First-principles data

Q: What does r2SCAN give for Cu2ZnGeSe3Te (Cm)?
A: The volume is 23.1 Å³ per atom.

Q: What does PBEsol give for ordered Hf0.75Ti0.25C (Cmmm)?
A: The volume is 11.7 Å³ per atom.

Q: What does PBEsol give for Au2CdGeSe2Te2 (Fmm2)?
A: The volume is 28.2 Å³ per atom.

Task: estimate the PBEsol result for Hf2SiB6 (P6/mmm).
Answer: volume 9.5 Å³ per atom

Q: What does PET-MAD-S 1.6 (machine-learned potential) give for BeCdSe2 (C2)?
A: The volume is 22.4 Å³ per atom.

Q: What does LDA give for GeO (Fm-3m)?
A: The volume is 12.5 Å³ per atom.

Q: What does PET-MAD-S 1.6 (machine-learned potential) give for CsScTe2 (R-3m)?
A: The volume is 36.1 Å³ per atom.

Q: What does LDA give for MoSiGe (P3212)?
A: The volume is 13.8 Å³ per atom.

Task: estimate the PBEsol result for Ba3V2O8 (R-3m) (at 4 GPa).
Answer: volume 14.8 Å³ per atom
Measurements on Ba3V2O8 (R-3m) at ambient pressure find a volume of 15.79 Å³/atom (diffraction).

Task: estimate the SG4 result for TiTaWMo (Cmm2).
Answer: volume 16.1 Å³ per atom

Q: What does SevenNet-0 (machine-learned potential) give for KLi2SbS4 (I-42m)?
A: The volume is 24.6 Å³ per atom.

Q: What does HSE06 give for YTiRuAg (P4mm)?
A: The volume is 18.8 Å³ per atom.